Crystal  Symmetry  Case  Method  Result  experiment
Bi2ScO4Br  P4/mmm  -  vdW-DF-cx  heat of formation -2.00 eV atom⁻¹  -
CrMnAlC  P63mc  -  PBEsol  net magnetic moment μ 0.48 μ_B/atom  -
RbAu  P42/nmc  -  r2SCAN  volume 36.4 Å3/atom  RbAu (Pm-3m): volume = 34.41 Å³/atom (293 K, diffraction)
Mn4N3  P4/mmm  -  r2SCAN  largest atomic magnetic moment 3.38 μB; μ_0M 0.09 T; magnitude of the spin polarization at the Fermi level 26 %; energy change from FM to the most stable non-FM ordering -211 meV per magnetic atom  -
Rh5Be3Zn2  P4/mmm  -  r2SCAN  theoretical density 9.55 g/cm3; energy relative to the most stable decomposition products 22 meV atom⁻¹; cohesive energy 4.69 eV atom⁻¹; density of states at the Fermi level 0.66 per eV per atom  -
MnTi3N4  I4/mmm  -  r2SCAN  heat of formation -1.59 eV atom⁻¹  -
OsOF3  Cc  -  r2SCAN  largest atomic magnetic moment 0.89 μB; μ_0M 0.00 T; energy change from FM to the most stable non-FM ordering -176 meV per magnetic atom  -
Cd3PCl3  P-3m1  -  HSEsol  net magnetic moment μ 0.00 μ_B/atom  -
EuSbO4  C2/c  -  r2SCAN  theoretical density 7.40 g/cm3; cohesive energy 4.92 eV atom⁻¹  -
CdZrO3  Pnma  -  r2SCAN  shear modulus μ 78 GPa; Young's modulus 205 GPa  -
LaRuGe  P4/nmm  -  PBE  volume 22.4 Å3/atom  -
Li2SiN2  P212121  -  r2SCAN  volume 9.6 Å3/atom  -
Ba2PI  R-3m  -  r2SCAN  r2SCAN high-frequency relative permittivity 5.33  -
MgNi(CO3)2  R-3  -  PBEsol, harmonic  lowest Γ-point optical phonon frequency (PBEsol, negative if imaginary) 216 cm^-1; highest Γ-point phonon frequency without LO-TO splitting (PBEsol) 1432 cm^-1; lowest cell-doubling zone-boundary phonon frequency from PBEsol (imaginary frequencies given as negative) 118 cm^-1; most negative imaginary-mode wavenumber calculated with the PBEsol functional (0 if none) 0 cm^-1; maximum phonon frequency (PBEsol) 1543 cm^-1; centroid of the PBEsol phonon density of states 577 cm^-1  -
AlCrO3  R3c  -  r2SCAN+U  theoretical density 4.61 g/cm3; energy relative to the most stable decomposition products 17 meV atom⁻¹  -
Ti4Sb2N  I4/mmm  -  r2SCAN  heat of formation -0.91 eV atom⁻¹  -
MnFeCoAs  Cmcm  -  r2SCAN  largest atomic magnetic moment 3.81 μB; μ_0M 0.00 T; magnitude of the spin polarization at the Fermi level 0.0 %; energy change from FM to the most stable non-FM ordering -19.6 meV per magnetic atom  -
A-site-ordered spinel CuGaCr4S8  -  -  r2SCAN  heat of formation -0.99 eV atom⁻¹  -
BaLaCo2O6  P4/nmm  -  r2SCAN  net magnetic moment μ 0.50 μ_B/atom  Ba0.5La0.5CoO3 (P4/mmm): saturation moment per atom = 0.3 μB (5 K, SQUID magnetometry)
ordered Cs0.5Na0.5Cl  R-3m  -  PBE  heat of formation -1.87 eV atom⁻¹  -
Ag2Pd3O4  P6/mmm  -  HSE06  net magnetic moment μ 0.00 μ_B/atom  -
MnMoCl6  P1  -  r2SCAN+U  theoretical density 2.86 g/cm3; energy relative to the most stable decomposition products -2 meV atom⁻¹  -
TlSnSbSe3  P-1  -  r2SCAN+rVV10  shear modulus μ 14 GPa; Young's modulus 36 GPa  -
BaPbV2O6  Fm-3m  -  PBE  net magnetic moment μ 0.00 μ_B/atom  -
Cs2AuIF8  Immm  -  r2SCAN  heat of formation -2.02 eV atom⁻¹  -
CrGa  Fd-3m  -  HSE06+D3  volume 14.7 Å3/atom  CrGa (R-3m): volume = 13.78 Å³/atom (diffraction)
Be(CN)2  P-43m  -  PBE  volume 15.4 Å3/atom  -
LuRh5Zn4  Cmmm  -  r2SCAN  volume 14.3 Å3/atom  -
Li4WO5  P-1  -  PBE  heat of formation -2.22 eV atom⁻¹  -
tetragonal MoB  -  compare: elements  PBEsol  PBEsol band gap 0.00 eV  band gap = 0 eV (α, metallic, no gap)
Ba2AuSbO3  I4mm  -  HSE06  calculated smallest direct gap 0.80 eV  -
beta-SrAl2O4  P6322  -  r2SCAN+U  theoretical density 3.49 g/cm3; energy relative to the most stable decomposition products 44 meV atom⁻¹  -